First-principles data

LaCoO3 (No. 11) by r2SCAN+U -> volume 12.8 Å3/atom; vs lab value: LaCoO3 (Pm-3m): volume 11.15 Å³/atom (diffraction)
Li4Sr4Sb3As (No. 194) by r²SCAN -> volume 27.1 Å3/atom
BaTeS3 (No. 62) by r²SCAN -> volume 29.1 Å3/atom
LaAgSb2 (No. 129) by r2SCAN+rVV10 -> volume 26.4 Å3/atom
Mo2CCl2 (P-3m1) by r2SCAN+rVV10 -> volume 16.5 Å3/atom
Sr3CoN3 (No. 176) by r²SCAN -> volume 18.9 Å3/atom
Fe7In(P2O7)4 (No. 1) by r2SCAN+U -> volume 11.4 Å3/atom
Ta14W6AsS39 (No. 6) by r2SCAN+rVV10 -> volume 19.1 Å3/atom
Sr8O7(O2) (Immm) by r²SCAN -> volume 17.0 Å3/atom
Y2Sc4WN8 (No. 12) by r²SCAN -> volume 12.8 Å3/atom
LiBa2Y2Os6Si6 (No. 139) by r²SCAN -> volume 21.1 Å3/atom
Pt12Ge5 (I4/m) by r²SCAN -> volume 15.6 Å3/atom
Sr5N3 (No. 63) by r2SCAN+rVV10 -> volume 25.8 Å3/atom
KLa2PTe2 (No. 164) by r2SCAN+rVV10 -> volume 34.2 Å3/atom
LiCd2AlTe4 (I-42m) by HSE06+D3 -> volume 30.6 Å3/atom
MnIn31As31Se (R3m) by r2SCAN+rVV10 -> volume 28.1 Å3/atom
KNa(HNO3)4(NO3)2 (P1) by r2SCAN+rVV10 -> volume 11.9 Å3/atom
TlSc8Se3S9 (No. 164) by r²SCAN -> volume 24.8 Å3/atom
BaZr(BO3)2 (R-3) by HSE06 -> volume 13.2 Å3/atom; vs lab value: BaZr(BO3)2 (R3c): volume 13.07 Å³/atom (diffraction)
Sn2O3 (No. 45) by r2SCAN+rVV10 -> volume 15.1 Å3/atom
Ba3SrCaO(O2)4 (No. 129) by r²SCAN -> volume 15.8 Å3/atom
Ba2Ga2O5 (No. 74) by r²SCAN -> volume 14.4 Å3/atom
Cu3AsS4 (No. 215) by r²SCAN -> volume 18.2 Å3/atom; vs lab value: Cu3AsS4 (Pmn21): volume 18.37 Å³/atom (diffraction)
Hf2GaSnB2 (Imm2) by r²SCAN -> volume 15.6 Å3/atom